PBEsol run on Ti3WRu2 (space group P4/mmm) finished: mean atomic volume = 14.6 Å^3/atom
PET-OMat-S+D3(BJ) (machine-learned potential) run on (0 1 0)-oriented MgGeN₂ surface (space group P2₁/c, no. 14), 9.8 Å film finished: surface formation energy = 1.73 J/m2
HSEsol run on intermetallic U₂Pt₂Sn (space group P4/mbm, no. 127) finished: calculated band gap = 0.00 eV; vs measured: U2Pt2Sn (P42/mnm): band gap = 0 eV (a metal, no gap)
r2SCAN+D3(BJ)-ATM run on intermetallic Pd₄AuSn (space group C2/m, no. 12) finished: calculated band gap = 0.00 eV
DD-RSH-CAM run on MnNiSe2O8 (space group P-3m1), neutral Se vacancy, 36-atom cell (remark: not the ground state; doubtful: the result may have an error that comes from the set-up or the analysis) finished: largest local magnetic moment (spin contribution) = 3.790 μB
PBEsol run on KSnBr₃ (potassium tin bromide) (space group Cmcm, no. 63), (1 0 0) surface, 4.3 Å film finished: mean nearest-neighbor separation = 2.808 Å, distance between the top and bottom atomic planes of the slab = 2.763 Å, shortest interatomic distance d_min = 2.666 Å
PET-OMAD-S (machine-learned potential) run on (1 1 0)-oriented intermetallic La₃Ag₂Zn surface (space group P4/mmm, no. 123), 7.9 Å film finished: surface formation energy = 0.73 J/m2
WC run on α-NiMoO₄, Cd dopant on a Ni site (site 1 of 2), 1 in 4 finished: total magnetization of the cell = 6 μB, largest local magnetic moment (spin contribution) = 1.565 μB
AM05 run on PbCd₂Hg₂Se₅ (lead cadmium mercury selenide) (space group P1, no. 1), neutral missing Se atom (next to 1 Cd, 1 Hg and 2 Pb), 30-atom cell, from the pure elements (remark: doubtful: it includes the strain energy of another functional's geometry) finished: E_f = 1.06 eV
r2SCAN+rVV10 run on Ta₂VO₆ (tantalum vanadium oxide) (space group P4₂/mnm, no. 136), C dopant on an O site (site 1 of 2), 1 in 24 (remark: not the ground state) finished: total magnetization of the cell = 10 μB, largest local magnetic moment (spin contribution) = 2.085 μB
r2SCAN+D3(BJ)-ATM run on Sr2GeO4 (space group Fddd), (010) surface, 13.0 Å film finished: surface formation energy = 1.19 J/m2
r²SCAN run on Ru3PtPd2Si3 (space group Pm) finished: density of states within about 0.4 eV of the Fermi energy = 0.642 states/eV per atom